DFT results

r2SCAN predicts that the (11-20) surface of Zn5Ba (P6/mmm, #191) has a surface energy per unit area of 0.62 J/m^2.

r2SCAN gives Zr2O (P-31m) a room-temperature resistivity of 45.5 μΩ·cm.

r2SCAN+rVV10, from the Fermi surface predicts that Bi3O4F2 (P42/mnm, #136) has a mean free-carrier plasma frequency ωpl of 1.70 eV.

TASK predicts that La3Ge6N11 (P4bm, #100) has a calculated smallest vertical gap minus fundamental gap at the TASK level of 0.00 eV.

r2SCAN+rVV10 gives Mg3Zn9As8 (I212121) (no spin) a formation energy per atom of -0.34 eV/atom.

r2SCAN predicts that BiCuTe2 (P3m1) has a mean atomic volume of 29.6 Å³/atom.

HSE06 predicts that AuAgAs2Te2 (P21/c, #14) has a calculated lowest direct bandgap of 0.91 eV.

r2SCAN gives TiW4 (R-3m) a calculated VBM–CBM gap of 0.00 eV.

r2SCAN gives ReBa2LiH6 (Fm-3m, #225) a mass density of 6.04 g/cm³, an energy above the lowest-energy combination of other phases of 92 meV per atom and a crystal binding energy relative to isolated atoms of 3.16 eV/atom.

r2SCAN+rVV10 predicts that luzonite-type In0.75Ga0.25As (P-43m, #215) has a κph,a (300 K, r2SCAN BTE) of 18.07 W/(m K), a κph(300 K) parallel to b from the Peierls–Boltzmann equation at the r²SCAN level of 18.07 W/(m K), a c-axis lattice thermal conductivity at room temperature from the Boltzmann transport equation with r2SCAN of 18.07 W/(m K), a Λ at κ_cum/κL = 0.5 (r2SCAN phonon BTE, 300 K) of 286.1 nm, an isotopically pure average lattice thermal conductivity at room temperature (r2SCAN, BTE) of 18.11 W/(m K) and a proportion of heat-carrying phonon scattering due to four-phonon interactions in an r2SCAN BTE calculation at room temperature of 15.4 %. Measurements on In0.75Ga0.25As (alloy, F-43m) find a thermal conductivity of 0.08 W/(cm K), or 8 W/(m K) (polycrystal, 300 K).

AMSET (on HSE06's bands) predicts that HgCu2SiTeS3 (Cm, #8) has a μn (photodiode) of 154.5 cm² V⁻¹ s⁻¹ and a hole mobility in the photodiode of 28.1 cm² V⁻¹ s⁻¹.

r2SCAN+D4 predicts that ThPo2Te3 (Cmcm, #63) has a mean atomic volume of 39.8 Å³/atom.

r2SCAN+rVV10 gives CdTe (temperature: 300) a lattice thermal conductivity along the most conductive direction at room temperature (BTE, r2SCAN) of 5.60 W/(m K), an isotopically pure average lattice thermal conductivity at room temperature (r2SCAN, BTE) of 5.74 W/(m K), a Γ_4ph/Γ_total of heat-carrying phonons (r2SCAN+vdW, 300 K) of 35 %, a Λ at κ_cum/κL = 0.5 (r2SCAN phonon BTE, 300 K) of 165.0 nm, a κph,a (300 K, r2SCAN BTE) of 5.60 W/(m K) and a κph(300 K) parallel to b from the Peierls–Boltzmann equation at the r²SCAN level of 5.60 W/(m K). Measurements on CdTe (F-43m) find a thermal conductivity of 5.85 W/(m K) (sphalerite, 300 K).

r2SCAN predicts that MoAl2N4 (I-42d, #122) has a mean atomic volume of 11.8 Å³/atom.

HSE06 predicts that stibiotantalite (TaSbO4) has a calculated VBM–CBM gap of 4.18 eV. Experimentally, it has a band gap of 3.7 eV (powder, diffuse reflectance).

r2SCAN+rVV10 predicts that AgTe (Pbca) has a total magnetic moment per atom of 0.00 μ_B/atom.